First-principles data

At the HSE06 hybrid DFT level, Al₂GaN₃ (space group Immm, #71) (-2.4% [010] uniaxial strain) shows a computed bandgap energy of 4.17 eV. When Al2GaN3 (alloy, P63mc) is measured, the band gap is 4.87 eV (film, optical transmittance and reflectance).
According to HSE06 hybrid DFT, HfIn3N4 (space group Pm-3m) (+1.6% biaxial strain in the (110) plane) has a computed bandgap energy of 0.00 eV.
According to optB88-vdW, Hf₂S₅SeTi (space group Cm, #8) (+4.5% [100] uniaxial strain, lateral dimensions fixed) has a computed bandgap energy of 0.48 eV.
According to r2SCAN+D3(BJ)-ATM, ilmenite-type ZnTiO3 (space group R-3) has a computed bandgap energy of 3.48 eV. As measured, ZnTiO3 (R-3) has a band gap of 3.06 eV.
At the HSE06 hybrid DFT level, AsN₃Nb₂Ta₂ (space group Pmm2, #25) (-0.8% biaxial strain parallel to (001)) shows a computed bandgap energy of 0.35 eV.
According to HSE06 hybrid DFT, B₂O₆PbSn (space group R-3, #148) (+3% [0001] uniaxial strain, lateral dimensions fixed) has a computed bandgap energy of 4.93 eV.
At the r2SCANh level, Cd₂MnS₃ (space group P6₃mc, #186) (constrained to the Cd₂ZnS₃ lattice) shows a computed bandgap energy of 1.88 eV.
At the AM05 level, Co₂Si₂Ta (space group I4/mmm, #139) shows a computed bandgap energy of 0.00 eV.
According to HISS, GeSi₉Sn₂ (space group P3m1, #156) (remark: doubtful) has a computed bandgap energy of 0.22 eV.
According to HSE06 hybrid DFT, O₆OsRb₂Sr (space group Fm-3m, #225) (constrained to the K₂SrOsO₆ lattice) has a computed bandgap energy of 2.12 eV.
At the r2SCAN0 level, Ag₂AlGaS₃Te (space group P1, #1) shows a computed bandgap energy of 3.35 eV.
According to HSE06 hybrid DFT, Cs2SbOCl5 (space group I4mm) has a computed bandgap energy of 2.89 eV.
At the WC level, Au3Pt (space group I4/mmm) shows a computed bandgap energy of 0.00 eV.
At the GW (G0W0 from HSE06) level, Li₂O₄SiSr (space group I-42m, #121) shows a computed bandgap energy of 8.38 eV.
According to DFT-LDA, CdHfTa (space group P4/nmm, #129) has a computed bandgap energy of 0.00 eV.
At the DD-RSH-CAM level, anatase TiO2 (space group I41/amd) (+1.6% uniaxial strain along [001]) shows a computed bandgap energy of 4.73 eV. In experiments on unstrained TiO2 (anatase, I41/amd), the band gap is 3.2 eV.